* MgBiVO5 [P21/c]: r²SCAN calculated smallest direct gap 3.415 eV
* ordered GaTe0.25Se0.25S0.5 [No. 156], +1.5% (0001) biaxial strain, out-of-plane dimension fixed: HSE06@PBE calculated smallest direct gap 0.929 eV
* mercury difluoride [No. 225], at 5 GPa: GGA-PBE calculated smallest direct gap 0.922 eV
* ordered MgS0.6Se0.2Te0.2 [No. 44]: LDA calculated smallest direct gap 1.752 eV
* zinc-blende ZnSe: MS2 calculated smallest direct gap 1.687 eV; vs expt.: band gap 2.7 eV (bulk)
* HgCd2S2Se [No. 156], under +4.5% shear between [0001] and [11-20]: GGA-PBEsol (remark: doubtful: the gap is so narrow that the bands may be crossed or inverted) calculated smallest direct gap 0.019 eV
* MgCdZn2O4 [Pm]: HSE06@PBE calculated smallest direct gap 2.309 eV
* HfGe4SiN8 [No. 160], +0.8% equibiaxial strain in (10-10): r²SCAN calculated smallest direct gap 2.217 eV
* MoSSe [No. 186]: GW (G0W0@PBE) calculated smallest direct gap 1.981 eV
* ordered Sn0.125Si0.875C [No. 8], at 3 GPa: mBJ calculated smallest direct gap 2.409 eV
* Ti2CO2 [No. 119], +2.4% equibiaxial strain in (110): PBE+D3(BJ) calculated smallest direct gap 0.931 eV
* ordered Mg0.5Zn0.5Te [No. 160]: HSE06@PBE calculated smallest direct gap 2.173 eV
* Sn3GeO8 [C2/m], -2.4% uniaxial strain along [010]: PBE0@PBE calculated smallest direct gap 3.619 eV
* Zr2GeO6 [No. 164]: HSEsol calculated smallest direct gap 3.671 eV
* zinc tin trioxide [No. 161], +0.75% uniaxial deformation along [0001]: GGA-PBE calculated smallest direct gap 1.019 eV; vs expt.: unstrained ZnSnO3 (R3c): band gap 3.4 eV
* ordered Cd0.5Zn0.5O [No. 156], -0.5% equibiaxial strain in (0001): PBE+D3(BJ) (remark: doubtful: the gap is so narrow that the bands may be crossed or inverted) calculated smallest direct gap 0.026 eV
* Li2HfMoO6 [No. 5], -2.4% equibiaxial strain in (010): PW91 calculated smallest direct gap 2.587 eV
* lead metagermanate [No. 8], -1% uniaxial deformation along [100]: LAK calculated smallest direct gap 0.889 eV
* YAlO3 [R-3c]: GGA-PBE calculated smallest direct gap 5.151 eV
* Li2CuBr3 [No. 164]: HSE calculated smallest direct gap 3.293 eV
* SiC7 [No. 215], +2.4% (001) biaxial strain, out-of-plane dimension fixed: HSE calculated smallest direct gap 3.578 eV
* ordered Ge0.5Si0.5O2 [No. 65]: WC calculated smallest direct gap 3.124 eV
* Zn2Sn2P3As [C2], +1% biaxial strain in the (010) plane: PBEsol+U calculated smallest direct gap 0.689 eV
* HfSnO4 [No. 31], at 20 GPa: TPSS calculated smallest direct gap 3.573 eV
* germanium carbide [No. 216], at the lattice parameters of SiC: GW (G0W0@PBE) calculated smallest direct gap 5.862 eV
* Li4Y3GaSe8 [No. 160]: HSE06@PBE calculated smallest direct gap 1.505 eV
* beta-Ge3N4 [P63/m], -3.6% biaxial strain in the (0001) plane, other dimensions held: HSE06@PBE calculated smallest direct gap 4.406 eV
* AgInAsCl [No. 24], -1% equibiaxial strain in (001): HSE06@PBE (remark: doubtful: the step to a band edge, which was taken from another method's bands, may not hold here) calculated smallest direct gap 1.178 eV
* TiSi3C4 [No. 115], +2.4% uniaxial deformation along [001]: GFN1-xTB (tight binding) calculated smallest direct gap 0.878 eV
* ordered Cd0.5Zn0.5Se [No. 115]: HSE calculated smallest direct gap 1.378 eV; vs expt.: Cd0.5Zn0.5Se (alloy, F-43m): band gap 2.1 eV (experimental value quoted from Adachi's 2009 compilation)
* orthorhombic silicon(IV) sulfide [No. 72]: r²SCAN+rVV10 calculated smallest direct gap 3.447 eV
* HfPtS4 [No. 10], -3.6% equibiaxial strain in (100): SCAN calculated smallest direct gap 1.057 eV